DFT results

Li2MgCl4 (Imma, No. 74) was studied in r²SCAN+rVV10, where its volumetric mass density equals 2.16 g cm⁻³, its energy above the convex hull of competing phases equals -1 meV per atom and its cohesion energy equals 3.64 eV/atom.

an Y2CdIn(331) slab (Fm-3m, No. 225) was studied in r2SCAN, where its work function Φ equals 3.57 eV.

Ce2BiTe (P4/mmm, No. 123) was studied in r²SCAN+rVV10, with faces that a learned potential relaxed and DFT didn't, where its E_form of a 5 nm particle from MLFF-relaxed slabs not re-relaxed in DFT equals -1.238 eV/atom.

Experiment gives Cs3TbF6 (Fm-3m) a volume of 23.53 Å³/atom (diffraction). Within r²SCAN+rVV10, Cs3TbF6 (Fm-3m, No. 225) is found to have a volume per atom of 24.1 Å3/atom.

CePt2In6Pb (I4/mmm, No. 139) was studied in r²SCAN+rVV10, where its volumetric mass density equals 10.09 g cm⁻³, its energy above the convex hull of competing phases equals 8 meV per atom, its cohesion energy equals 4.13 eV/atom and its density of states at the Fermi level equals 0.42 per eV per atom.

an Y2Mn5Co12(10-11) slab (R-3m, No. 166) was studied in RPBE, where its ΔE_O (RPBE) equals -1.255 eV.

Within r2SCAN, the (11-20) surface of Nb2Be17 (R-3m) is found to have a γ_surf of 2.70 J m-2.

Within r2SCAN, Zr6Ta6F (Fd-3m, No. 227) (non-spin-polarized) is found to have a volume per atom of 19.6 Å3/atom.

CsZnP (P63/mmc) was studied in r2SCAN, where its calculated band-gap energy equals 0.69 eV.

In experiments on BaNd2S4 (CaFe2O4 type, Pnma), the density is 4.83 g/cm³ (X-ray density). Within r²SCAN+rVV10, BaNd2S4 (I-42d, No. 122) is found to have a volumetric mass density of 5.38 g cm⁻³ and an energy above the convex hull of competing phases of 33 meV per atom.

The (010) surface of BaMn2O3 (Immm) was studied in r2SCAN, where its γ_surf equals 0.80 J m-2.

Within r2SCAN, a Mg6Se5S(10-1) slab (C2/m, No. 12) is found to have a γ_surf of 0.40 J m-2.